Simulation summary

| Compound | Symmetry | System | lab value | Method | Remark | Result |
|---|---|---|---|---|---|---|
| SnHfO₃ | R3m | - | - | r²SCAN | - | hole effective mass mh* harmonically averaged over directions 0.895 m₀; Voigt–Reuss–Hill shear modulus 59.62 GPa; isotropic Young's modulus in the Voigt–Reuss–Hill (VRH) scheme 156.1 GPa; single-crystal elastic constant C11 260.8 GPa; single-crystal elastic constant C12 128.3 GPa |
| RbKNa₂SeS | Imm2 | - | - | rev-vdW-DF2 | - | V/N 28.2 Å³ per atom |
| Y₂Ga₂AlBAs₆ | C2 | - | - | DFT-LDA | doubtful | hole effective mass mh* harmonically averaged over directions 1.357 m₀ |
| HfVF₆ | Fm3̄m | - | volume 16.25 Å³/atom (diffraction) | MACE-MPA-0 (machine-learned potential) | - | V/N 17.3 Å³ per atom |
| B₄AsP₃ | P4̄3m | - | - | HSE | - | calculated energy gap 1.92 eV |
| CuTlSe2 | I-42d | - | - | GGA-PBEsol | - | Voigt–Reuss–Hill shear modulus 18.87 GPa; isotropic Young's modulus in the Voigt–Reuss–Hill (VRH) scheme 50.94 GPa; single-crystal elastic constant C11 70.45 GPa; single-crystal elastic constant C12 49.57 GPa; single-crystal elastic constant C13 49.08 GPa; single-crystal elastic constant C33 71.60 GPa |
| Ga₃B₄P₇ | I4̄m2 | - | - | HISS | - | V/N 14.8 Å³ per atom |
| SrSnS₂ | Pm | - | - | MS1 | - | calculated energy gap 0.50 eV |
| CsRbAu₂Br₂F₄ | Cm | - | - | r²SCAN | doubtful: it relaxed to a cell whose proportions differ from the given one's by over 8% | softest optical mode frequency at q = 0 (negative if unstable) 24.77 1/cm; ⟨ε∞⟩ 2.684; direction-averaged n(0) 1.638 |
| In₂AlGaN₃Sb | Pm | - | - | r²SCAN | - | formation energy per atom -0.18 eV per atom |
| CuBiZrS4 | Imma | at 2 GPa | - | M06 | - | calculated direct band gap 1.735 eV |
| Ba₂OsO₆ | P3̄m1 | - | - | r2SCAN+D3(BJ)-ATM | - | ⟨ε∞⟩ 5.427; direction-averaged n(0) 2.330 |
| Zr₂FePd | P4/mmm | - | - | HSEsol | - | DOS near EF (about ±0.4 eV) 0.629 states/eV per atom; spin polarization near the Fermi level -3.67 %; max. atomic spin moment ms 2.779 μ_B |
| TiVMoCu | F-43m | - | - | r²SCAN | - | resistivity ρ at 300 K 38.0 micro-ohm cm |
| chalcopyrite ZnSiN₂ | - | - | - | HSE | - | calculated direct band gap 4.827 eV |
| K3Zn2F7 | I4/mmm | +0.8% biaxial strain in the (100) plane | - | SCAN+rVV10 | - | calculated direct band gap 6.121 eV |
| Ni4Mg2In5Sn | P-42m | - | - | GGA-PBEsol | - | formation energy per atom -0.15 eV per atom |
| RhAsSe | P2₁3 | at 10 GPa | - | GGA-PBEsol | - | V/N 16.3 Å³ per atom |
| CeFeGe₃ | I4mm | at 2.5 GPa | - | SCAN+rVV10 | doubtful: the average over energy may be far from the value at the Fermi level itself, and can even change the other way | DOS near EF (about ±0.2 eV) 0.708 states/eV per atom |
| Ca₄TaNbN₆ | C2 | - | - | GGA-PBEsol | - | formation energy per atom -1.32 eV per atom |
| NbAl | P4/nmm | - | - | OFR2 | - | DOS near EF (about ±0.2 eV) 0.752 states/eV per atom; ⟨vF⟩ 3.833 10⁵ m/s |
| GeBi₂SeTe₃ | R3m | (112̄0)-plane biaxial strain: +3.6% | - | HISS | - | calculated direct band gap 0.347 eV |
| Cu₂GeSeTe₂ | Cmc2₁ | - | - | GGA-PBEsol | - | softest optical mode frequency at q = 0 (negative if unstable) 34.92 1/cm; lattice thermal conductivity at 300 K, averaged over x, y and z 4.966 W/(m·K); lattice thermal conductivity (κxx + κyy + κzz)/3 at 300 K with one isotope per element 5.050 W/(m·K) |
| NaAgSe | P6₃/mmc | - | - | N12-SX | - | calculated direct band gap 0.578 eV |